DFT results

[SevenNet-0 (machine-learned potential)] Ga2CuLiS4 [I-4]: cell volume per atom = 19.6 Å^3/atom
[PBEsol] RbLiBr2 [Immm], -0.75% uniaxial strain along [100]: cell volume per atom = 30.5 Å^3/atom [experiment: unstrained RbLiBr2 (Cmcm): volume = 31.56 Å³/atom (diffraction)]
[r2SCAN] Hg4Si3GeSe4 [Cm]: cell volume per atom = 26.2 Å^3/atom
[r²SCAN+SOC] NbTi2C2 [R-3m]: cell volume per atom = 12.4 Å^3/atom
[r2SCAN] BiAlGaSb [Cc]: cell volume per atom = 30.6 Å^3/atom
[r2SCAN] Cu2CdMg [Fm-3m]: cell volume per atom = 15.3 Å^3/atom
[PBEsol] LaBaS2F [P4/nmm], -0.5% biaxial strain in the (100) plane: cell volume per atom = 25.0 Å^3/atom
[rev-vdW-DF2] ZnMg3Ge2O8 [P-3m1]: cell volume per atom = 11.3 Å^3/atom
[PET-OMAD-S (machine-learned potential)] AuO [P42/mmc]: cell volume per atom = 14.7 Å^3/atom
[PET-OMAD-S (machine-learned potential)] double perovskite TaScBa2O6 [Fm-3m]: cell volume per atom = 13.8 Å^3/atom
[r2SCAN] Nb5Ti [Cmmm], at 2.5 GPa: cell volume per atom = 17.6 Å^3/atom
[HSE06+D3(BJ)] CdNbCl4 [C2/m]: cell volume per atom = 25.1 Å^3/atom
[PBEsol] Nb3Rh [Fm-3m]: cell volume per atom = 16.3 Å^3/atom [experiment: Nb3Rh (Pm-3n): volume = 16.73 Å³/atom (diffraction)]
[TM] L10 PdMn [P4/mmm], -0.75% uniaxial strain along [110]: cell volume per atom = 14.3 Å^3/atom [experiment: unstrained PdMn (P4/mmm): volume = 14.84 Å³/atom (diffraction)]
[MS0] AlMoO4 [Cmmm]: cell volume per atom = 9.9 Å^3/atom
[MACE-MPA-0+D3(BJ) (machine-learned potential)] Zn2GeTe4 [I-42m]: cell volume per atom = 29.7 Å^3/atom